Calculated properties

| Formula | Symmetry | Case | Method | Remark | Result | experiment |
|---|---|---|---|---|---|---|
| Zn2TeSe | P-4m2 | +0.5% biaxial strain in the (100) plane | GGA-PBE | - | unit-cell edge length c 5.969 Å; mass per unit volume 5.257 g/cm³; average distance from each atom to its closest neighbor 2.556 Å; min. Se–1NN distance 2.524 Å; maximum first-shell Se–neighbour separation r_max 2.531 Å; out-of-plane strain normal to (100) -0.308 % | - |
| CdZn3Se4 | No. 25 | ε_biax = +3.6% in the (100) plane, all other strains zero | Stillinger-Weber (force field) | - | elastic strain energy 28.27 meV atom⁻¹; average in-plane normal stress (+ tensile, − compressive) 5.018 GPa | - |
| CdZn4O5 | No. 8 | under biaxial strain of +1.6% in the (001) plane | MACE-MPA-0 (machine-learned potential) | - | V/N 13.3 A^3/atom | - |
| Li2MgSb | No. 123 | at the lattice parameters of Li2MgBi | r2SCAN meta-GGA | without LO-TO splitting | highest phonon wavenumber at q = 0 (without LO–TO splitting) 331 cm⁻¹ | - |
| Pb4SSe2Te | R3m | +1% biaxial strain in the (0001) plane | LAK | - | hole conductivity effective mass (directional harmonic mean) 0.174 m_0 | - |
| PtNi6 | No. 166 | non-spin-polarized | GGA-PBE | - | V/N 11.8 A^3/atom | - |
| tetragonal lead titanium oxide | No. 99 | uniaxial strain ε = +3% along [100] | GGA-PBE | - | lowest q = 0 optical phonon frequency ν_opt (minus sign if imaginary) 92.45 cm⁻¹ | - |
| Na2LiAlF6 | Fm-3m | - | GGA-PBEsol | - | calculated band gap Eg 6.66 eV | - |
| PbGe2C3 | No. 156 | - | GW (G0W0 from LDA) | - | calculated band gap Eg 1.30 eV | - |
| Cu3TeS3Cl | No. 160 | - | GGA-PBEsol | - | cell length a 7.278 Å; unit-cell edge length c 10.14 Å; mass per unit volume 4.819 g/cm³; average distance from each atom to its closest neighbor 2.294 Å; min. Cl–1NN distance 2.428 Å; maximum first-shell Cl–neighbour separation r_max 2.428 Å | a = 7.361, c = 10.401 Å (293 K, diffraction) |
| C | Fd-3m | +3% biaxial strain in the (001) plane | GGA-PBEsol | - | V/N 5.9 A^3/atom | unstrained C (Fd-3m): volume 5.67 Å³/atom (293 K, diffraction) |
| rocksalt hafnium(IV) carbide | - | - | PBEsol+SOC | doubtful: it includes the strain energy of another functional's geometry | ΔEf -1.02 eV per atom | formation enthalpy -54.2 kcal/mol, or -1.18 eV/atom (298 K) |
| tantalum(V) oxide | No. 139 | - | revPBE | - | calculated direct gap Eg,dir 1.485 eV | Ta2O5 (Amm2): band gap 4.0 eV (powder, diffuse reflectance) |
| AuCu5Sn6 | No. 164 | uniaxial strain ε = -1.5% along [0001] | r2SCAN meta-GGA | - | cell length a 4.193 Å; unit-cell edge length c 15.12 Å; mass per unit volume 8.853 g/cm³; average distance from each atom to its closest neighbor 2.598 Å; min. Au–1NN distance 2.646 Å; maximum first-shell Au–neighbour separation r_max 2.821 Å | - |
| K4SnP2 | No. 166 | - | PET-OMat-S (machine-learned potential) | - | lowest q = 0 optical phonon frequency ν_opt (minus sign if imaginary) -143.9 cm⁻¹ | - |
| Na4HgP2 | No. 166 | - | PBE0 | - | calculated band gap Eg 2.30 eV | - |